BaMg$_{2}$SeS$_{2}$ [Immm] (under uniaxial strain of +3% in the [001] direction) was studied in HISS, where its calculated band gap E$_{g}$ equals 3.06 eV. Within r2SCAN, In$_{5}$GaAsPSb$_{4}$ [Cm] is found to have an a-axis lattice constant of 19.36 Å, a lattice constant b of 4.456 Å, a c lattice constant of 8.938 Å, a density ρ of 5.472 g/cm^3, an average nearest-neighbour interatomic distance of 2.646 Å and a β angle of the conventional unit cell of 103.3 °. NaNO$_{2}$ [Imm2] was studied in DD-RSH-CAM, where its calculated band gap E$_{g}$ equals 7.93 eV. In the lab, NaNO2 (Imm2) shows an optical gap of 3.14 eV (293.15 K, optical absorption edge). 1T-TiTe$_{2}$ [P$\bar{3}$m1] (applied [1$\bar{1}$00]–[11$\bar{2}$0] shear of +3%) was studied in rVV10, where its density of states within about 0.2 eV of the Fermi energy equals 0.520 states/eV per atom, its avg. Fermi velocity v$_{F}$ equals 3.710 10⁵ m/s, its energy relative to the unstrained structure equals 2.037 meV atom⁻¹ and its shearing stress (τ) equals 0.817 GPa. HfZr$_{3}$N$_{4}$ [Pmmm] was studied in optPBE-vdW, where its formation energy from the elements equals -1.89 eV per atom. Within r2SCAN, Ta$_{2}$HfB$_{6}$ [P6/mmm] is found to have a calculated band gap E$_{g}$ of 0.00 eV. La$_{4}$YSi$_{2}$O$_{12}$ [Cm] was studied in PBEsol, where its formation energy from the elements equals -3.18 eV per atom. GaB$_{3}$N$_{4}$ [Pm] was studied in PBEsol, where its wavenumber of the lowest-lying optical phonon at the Brillouin zone centre (negative if imaginary) equals 199.1 cm⁻¹.